LuSbS [I4/mmm] was studied in mBEEF, where its electronic density of states near the Fermi level (within about 0.2 eV) equals 0.050 states/eV per atom.
Mg2Zn2Se3Te [Cm] was studied in PBEsol, where its calculated bandgap equals 1.40 eV.
Within PBEsol, SrCdSi [P63/mmc] (remark: without LO-TO splitting) is found to have a top zone-centre optical mode of 277 cm-1.
Within DSH, LuRb2SbTe4 [P2/m] is found to have a calculated bandgap of 1.94 eV.
FLuO3Se [P2_1/m] was studied in optB88-vdW, where its calculated lowest direct band-gap energy E_dir equals 4.195 eV.
Within HSE06, CGe3Sn2 [P3m1] (+1.2% (10-10) biaxial strain) is found to have a calculated bandgap of 0.00 eV.
Ga2SSe2 [Cm] was studied in LDA, where its calculated bandgap equals 0.81 eV.
BaBiIO2 [I4mm] was studied in PBEsol, where its B0 equals 41 GPa.
Within HSE06, ScAgCd2 [Fm-3m] (+1.6% biaxial strain in the (111) plane, other dimensions held) is found to have an electronic density of states near the Fermi level (within about 0.2 eV) of 0.420 states/eV per atom, a mean Fermi speed of 6.511 10⁵ m/s, an energy difference ΔE with respect to the unstrained lattice of 5.558 meV/atom and a half-trace of the in-plane stress tensor (compression negative) of 2.688 GPa.
CdSSeSn [P-6m2] was studied in r2SCAN+rVV10 (remark: doubtful: the gap is so narrow that the bands may be inverted), where its mh* (harmonic average over directions) equals 0.281 m_0.
Within r2SCAN+D3(BJ)-ATM, LiBiTi2O6 [P4mm] is found to have a min. optical phonon freq. at Γ (imag. as negative) of 65.59 cm-1, an orientationally averaged electronic relative permittivity εr,∞ of 4.852, a static refractive index n(0) averaged over directions of 2.203 and a birefringence n∥ − n⊥ relative to the optic axis of -0.037.
Within optB88-vdW, Cu2HfMgTe4 [I-42m] (remark: doubtful: it includes the strain energy of another functional's geometry) is found to have a formation energy of -0.43 eV atom⁻¹.
Co2PdPt5 [I4/mmm] (+2.4% uniaxial strain along [001], other dimensions held) was studied in MACE-MPA-0 (machine-learned potential) (remark: without LO-TO splitting), where its top zone-centre optical mode equals 210 cm-1.
2H-GaP (+1.5% (10-10) biaxial strain) was studied in HSE06, where its calculated bandgap equals 2.00 eV. Experimentally, GaP (P63mc) has a band gap of 2.19 eV (nanostructure, film, 10 K, photoluminescence excitation).
chalcopyrite GeMgP2 (+1% (100) biaxial strain) was studied in r2SCAN+D3(BJ)-ATM, where its calculated bandgap equals 1.74 eV. In experiments on unstrained GeMgP2 (sphalerite, F-43m), the band gap is 2.0 eV.
BaLuP2Pd2 [P-3m1] was studied in PBEsol, where its V/N equals 20.4 Å^3/atom.
Within PET-MAD-S 1.6 (machine-learned potential), N3ScTi2 [P-3m1] is found to have a V/N of 10.1 Å^3/atom.
sphalerite TeZn ([111] axis strained uniaxially by +1.5%) was studied in PBEsol, where its V/N equals 28.1 Å^3/atom. In experiments on unstrained TeZn (F-43m), the volume is 28.22 Å³/atom (diffraction).
GaTiZr2 [P4/mmm] was studied in PBEsol, where its electron-phonon resistivity at 300 K equals 34.9 μΩ-cm.
Within r²SCAN, Sn2HfGeN4 [Cm] is found to have a mh* (harmonic average over directions) of 0.538 m_0.
LaPt2Sc [Amm2] (constrained to the LaYPt2 lattice) was studied in PBEsol (remark: without LO-TO splitting), where its top zone-centre optical mode equals 156 cm-1.
Within PBEsol, Ba2ScSr [P4mm] is found to have a min. optical phonon freq. at Γ (imag. as negative) of 47.67 cm-1.
AgO3Se [P2_1/m] was studied in HSE06, where its calculated lowest direct band-gap energy E_dir equals 2.093 eV.
Within MACE-MPA-0+D3(BJ) (machine-learned potential), bismuthinite (Bi2S3) [Pnma] is found to have a min. optical phonon freq. at Γ (imag. as negative) of 15.85 cm-1.
Au3Cu5 [Cmmm] (+2.4% equibiaxial strain in (001), other strain components zero) was studied in EAM (force field) (remark: without LO-TO splitting), where its top zone-centre optical mode equals 198 cm-1.
Within TM, LaNbSe4 [I4_1/a] is found to have a V/N of 28.1 Å^3/atom.
Within r²SCAN, Hf2PtZr [P4/mmm] is found to have a formation energy of -0.57 eV atom⁻¹.
Within PBEsol, Na5PS [P4/mmm] is found to have a calculated bandgap of 0.58 eV.
Within MACE-MPA-0 (machine-learned potential), HgMgO6Zn4 [C2] is found to have a highest Γ-point phonon frequency of the simulation cell of 503.5 cm-1.
Within r²SCAN, Br3PSr3 [Pm-3m] is found to have a V/N of 34.0 Å^3/atom.
Within r²SCAN, As3La6P [Cm] is found to have a formation energy of -1.41 eV atom⁻¹.
Within LDA, Pb2S3Sn2Te [Pmmm] is found to have a V/N of 25.7 Å^3/atom.